Simulation summary

[SCAN+rVV10] ZrInSe (P4/nmm): formation energy = -0.94 eV per atom
[r2SCAN+rVV10] PbTa2O6 (P4/mmm), +2.25% uniaxial strain along [001]: volume = 13.9 Å³ per atom
[PBEsol] MnPd5 (Cmmm): lowest optical phonon at the zone centre (negative if imaginary) = 128.4 cm⁻¹
[PBEsol] AgCu4Ti (F-43m), sheared by +4.5% between the [001] and [110] axes: density of states within about 0.2 eV of the Fermi level = 0.682 states/eV per atom, energy relative to the unstrained cell = 6.627 meV/atom, shear stress = 3.613 GPa
[r2SCAN] Ge3SSe2 (C2/m): density = 5.290 g/cm³, mean distance to the nearest neighbour = 2.740 Å, lattice constant a = 20.36 Å, lattice constant b = 3.923 Å, lattice constant c = 6.800 Å, β of the conventional cell = 109.5 °
[r2SCANh] AgHg2InS4 (I-42m), uniaxially strained by +3% along [001]: theoretical smallest direct gap = 0.878 eV, energy relative to the unstrained cell = 1.759 meV/atom, uniaxial stress, positive in tension = 0.781 GPa
[r2SCAN] Ga3Nb (I4/mmm), uniaxially strained by -0.8% along [001]: lowest optical phonon at the zone centre (negative if imaginary) = 89.51 cm⁻¹
[PET-OMat-S (machine-learned potential)] In2Ga2N3Sb (R3m) (remark: without LO-TO splitting): highest zone-center phonon frequency = 593 cm⁻¹
[HSE06] F6NiPd (R-3): net magnetic moment = 0.25 μB per atom [experiment: saturation moment per atom 0.177 μB (LiSbF6 type, 4.2 K, magnetization vs 1/H)]
[r2SCAN] BaRuTe (P-6m2): formation energy = -0.51 eV per atom
[r2SCAN] Be2MgS3SeZn (Cm): mean electronic relative permittivity = 4.945, long-wavelength refractive index (mean over directions) = 2.224
[r2SCAN] PdRb2SSe (Imm2): lowest optical phonon at the zone centre (negative if imaginary) = 55.70 cm⁻¹, mean electronic relative permittivity = 5.381, long-wavelength refractive index (mean over directions) = 2.320
[r2SCAN+SOC] Ca4IrLa4Ru (I4/mmm): density of states within about 0.2 eV of the Fermi level = 0.816 states/eV per atom
[Stillinger-Weber (force field)] Cd6Se2TeS3 (P1): volume = 27.2 Å³ per atom
[r2SCAN] Al2GaN3 (P-3m1), at p = 8 GPa: change in volume = -2.792 %
[rVV10] SnGe3Se3Te (Pm), -2.4% biaxial strain in the (001) plane, other dimensions held: energy relative to the unstrained cell = 7.922 meV/atom, mean in-plane stress, positive in tension = -2.023 GPa
[PBEsol] HfZn2 (P6/mmm): formation energy = -0.25 eV per atom
[HSEsol] Ti5Zn (P-6m2): density of states within about 0.2 eV of the Fermi level = 0.489 states/eV per atom
[SevenNet-0 (machine-learned potential)] MnV8W3 (P-4m2): shear modulus (Hill average) = 30.21 GPa, Young's modulus (Hill average) = 86.55 GPa, highest zone-centre vibration of the computed cell = 246.1 cm⁻¹, energy of mixing from WV2 and MnV2 in the Fd-3m structure = 8.447 meV/atom, Poisson's ratio (Hill average) = 0.433, longitudinal speed of sound in a polycrystal = 5.038 km/s
[HSE06] Ba2In2O5 (P4/mmm): theoretical smallest direct gap = 2.293 eV [experiment: Ba2In2O5 (Ima2): optical gap 2.94 eV (at an unstated temperature, by diffuse reflectance spectroscopy, on a polycrystal)]
[PBEsol] HfB (Cmcm): volume = 12.7 Å³ per atom
[HISS] Sr3Bi2Se6 (R-3m), -1.5% uniaxial strain along [1-100]: theoretical band gap = 1.50 eV
[MACE-MPA-0 (machine-learned potential)] Ga2O5Zn2 (R3m), (10-10)-plane biaxial strain: +1.5%: lowest optical phonon at the zone centre (negative if imaginary) = 58.70 cm⁻¹
[r2SCAN+D4] HIOSr (P63mc), (0001)-plane biaxial strain: -3%: energy relative to the unstrained cell = 11.05 meV/atom, mean in-plane stress, positive in tension = -2.743 GPa
[LDA] Au2IrZn3Zr3 (P-62m): formation energy = -0.55 eV per atom
[GLLB-SC] Hf2PtS6 (P-3m1), +1% uniaxial strain along [11-20]: theoretical smallest direct gap = 2.203 eV
[PBEsol] CdCu2O8V2Zn (C2/m): mean electronic relative permittivity = 6.706, long-wavelength refractive index (mean over directions) = 2.590
[PBEsol] Al4NP2Sb (P-4m2): lowest optical phonon at the zone centre (negative if imaginary) = 58.04 cm⁻¹
[OFR2] GeIrSr2 (R3m): volume = 32.1 Å³ per atom
[r2SCAN] CNTaW (P-6m2): volume = 10.7 Å³ per atom
[MACE-MPA-0 (machine-learned potential)] Cu4W (I4/mmm): bulk modulus = 159 GPa
[LDA] AlGaIn3N5 (R3m), (10-10)-plane biaxial strain: +3%: energy relative to the unstrained cell = 20.60 meV/atom, mean in-plane stress, positive in tension = 8.400 GPa